DFT results

- TlCl in Pm-3m: r2SCAN+rVV10 volume 27.3 Å³ per atom; vs expt.: volume 29.68 Å³/atom (diffraction)
- Ag3Al2O4 in R-3m, No. 166: r²SCAN volume 11.4 Å³ per atom
- HgGaS2Cl in Cmc21: r2SCAN+rVV10 volume 23.8 Å³ per atom
- Th2As3S in P21/m, No. 11: r²SCAN volume 23.4 Å³ per atom
- Y6In2N in Fm-3m, No. 225: r2SCAN+rVV10 volume 25.2 Å³ per atom
- La3Fe2Sb6 in Cmme, No. 67: r²SCAN volume 27.4 Å³ per atom
- Rb2TlPt3Ir3B7N7Te12 in P3, No. 143: r2SCAN+rVV10 volume 22.9 Å³ per atom
- NaTaOCl4 in C2, No. 5: r2SCAN+rVV10 volume 22.2 Å³ per atom
- Pa3Pt in P42/mcm, no spin: r²SCAN volume 23.2 Å³ per atom
- CsZn4Ga5Te3Se3S6 in P1, No. 1: r2SCAN+rVV10 volume 24.7 Å³ per atom
- CsSe4S5 in P-1, No. 2: r2SCAN+rVV10 volume 29.8 Å³ per atom
- BaScPt3 in P-3m1, No. 164: r2SCAN+rVV10 volume 21.1 Å³ per atom
- AlZr2SiTe2 in P-4m2, No. 115: r²SCAN volume 21.7 Å³ per atom
- HfAs2 (hafnium diarsenide) in Pnma, No. 62: r²SCAN volume 18.7 Å³ per atom
- Ni16GaSi31 in R3m, No. 160: r²SCAN volume 13.0 Å³ per atom
- LuHfTaN4 in P21/c, No. 14: r²SCAN volume 11.9 Å³ per atom
- Ti8Sn15TeO48 in Cm, No. 8: HSE volume 11.5 Å³ per atom
- Mn7Ni2Ga7 in Pmm2, No. 25: r²SCAN volume 13.7 Å³ per atom
- Ca8PbCu7F32 in Cmmm, No. 65: r2SCAN+U volume 12.9 Å³ per atom
- NbGaGe in Fdd2, No. 43: r²SCAN volume 16.3 Å³ per atom
- Cd16Ge15RuN32 in P1, No. 1: r2SCANh volume 13.1 Å³ per atom
- HfNi14Si in P4/mmm, No. 123: r²SCAN volume 11.1 Å³ per atom
- PtSi (platinum silicide) in I4/mmm, No. 139: r²SCAN volume 19.7 Å³ per atom; vs expt.: PtSi (Pnma): volume 14.79 Å³/atom (diffraction)
- Cu2Hg2Zn in I4/mmm, No. 139: r²SCAN volume 16.1 Å³ per atom
- Ti3WGe4Sb2Te2 in P4mm, No. 99: r²SCAN volume 18.8 Å³ per atom
- SrHf12S8 in P2/m, No. 10: r²SCAN volume 20.9 Å³ per atom
- Ga23Ge2As23 in P3m1, No. 156: r²SCAN volume 22.8 Å³ per atom
- Zr7Nb6N15 in C2/m: r²SCAN volume 12.1 Å³ per atom
- Sr3Ge4Se in I4/mcm, No. 140: r²SCAN volume 27.4 Å³ per atom
- BiSc3S6 in R3, No. 146: r²SCAN volume 22.5 Å³ per atom
- TiVN2 in R-3m, No. 166: GGA-PBEsol volume 8.8 Å³ per atom
- K3Sc3Po2Se4 in C2/m, No. 12: r²SCAN volume 28.9 Å³ per atom